Simulation summary

HSE06 run on ordered In0.75Al0.25P in No. 25 finished: calculated Eg = 1.6 eV; vs expt.: In0.75Al0.25P (alloy, P63mc): band gap = 2.05 eV (nanostructure, 300 K, cathodoluminescence)
PBE0@PBE run on α-PbF2 in Pnma, (010) surface, 5.8 Å film finished: ionization potential = 7.6 eV
PBE run on GaAlP2 in R3m, (11-20) surface, 7.8 Å film finished: E_surf = 0.8 J/m^2
LDA run on BrCl5Ni3 in No. 8 finished: V/N = 19 Å³/atom
PBE run on Al6NbTi in No. 65, substitutional vanadium impurity at the Nb site, 1 in 4 (remark: doubtful: it includes the strain energy of another functional's geometry) finished: ΔE_sub = 0.6 eV
PBEsol run on TiAuCu2 in P4/mmm, (110) surface, 8.9 Å film finished: near-Fermi-level density of states (DOS, window half-width ≈ 0.2 eV) = 0.883 states/eV per atom, electron spin polarization in an energy window around EF = 12.35 %, maximum site-projected spin moment = 0.211 μB
PBEsol run on NdB6 (neodymium hexaboride) in No. 221, point defect V_Nd^{×}, 28-atom cell finished: electron spin polarization in an energy window around EF = 92.15 %, total spin moment per cell = 9.82 μB, maximum site-projected spin moment = 3.038 μB
r²SCAN+D3(BJ)-ATM run on PtSTe in No. 164, point defect Sb_Te, 1 in 8 finished: ΔE_sub = 0.1 eV
HSEsol run on ordered Sc0.8Al0.2N in No. 71 finished: calculated Eg = 1.2 eV
LDA run on (100) AgAs2CuS2 surface in No. 31, 3.9 Å film finished: electron affinity = 4.9 eV
PBE run on (11-20) AlCNb2 MAX phase surface, 4.7 Å film finished: near-Fermi-level density of states (DOS, window half-width ≈ 0.2 eV) = 0.499 states/eV per atom
PBEsol run on GaHgInTe4 in No. 82 finished: electron band mass = 0.06 m_e
PBE run on ordered In0.6Ga0.4P0.6As0.4 in No. 8 finished: lattice parameter a = 13.77 Å, cell parameter along the b axis = 4.135 Å, c-axis lattice parameter = 10.17 Å
r2SCAN run on YbSi in Cmcm, (001) surface, 7.7 Å film finished: near-Fermi-level density of states (DOS, window half-width ≈ 0.2 eV) = 0.542 states/eV per atom
PBEsol run on GaIn3N6Sc2 in No. 12 finished: electron band mass = 0.21 m_e
PBEsol run on Al3Th in No. 194 finished: near-Fermi-level density of states (DOS, window half-width ≈ 0.4 eV) = 0.511 states/eV per atom, shear modulus (VRH average) = 43.95 GPa, modulus of elasticity (Hill average) = 113.5 GPa, single-crystal elastic constant C11 = 127.3 GPa, single-crystal elastic constant C12 = 77.16 GPa, single-crystal elastic constant C13 = 62.64 GPa